| Formula | Space group | System | experiment | Method | Remark | Result |
|---|---|---|---|---|---|---|
| alpha-NiMoO4 | - | - | ordered moment 1.62 μB (for Ni, 1.5 K, neutron powder diffraction) | optB88-vdW | - | largest local spin magnetic moment μ_spin 1.533 Bohr magnetons |
| Nb2Co3Al | P63/mmc | (10-10) surface, 8.4 Å film | - | HSE06 | - | DOS within ~0.2 eV of EF 0.611 states/eV per atom |
| LiFeSn2O6 | C2/c | (001) surface, 5.5 Å film | - | PBEsol | not the ground state | surface energy 1.0 J/m2 |
| ordered Ga0.2Al0.8Sb | I-4 | neutral Cu at an interstitial site, 30 atoms per supercell | Ga0.2Al0.8Sb (alloy, F-43m): band gap 1.49 eV (300 K, cast ingot, p-type 8.6e17 to 2.8e18 cm-3, optical) | HSE06 | doubtful: the moment doesn't fit the electron count, so bands are partly filled on this k-mesh | calculated largest energy gap near the Fermi level 0.833 eV; calculated highest occupied to lowest unoccupied eigenvalue gap 0.000 eV; net spin magnetic moment per cell 0.758 Bohr magnetons; largest local spin magnetic moment μ_spin 0.116 Bohr magnetons |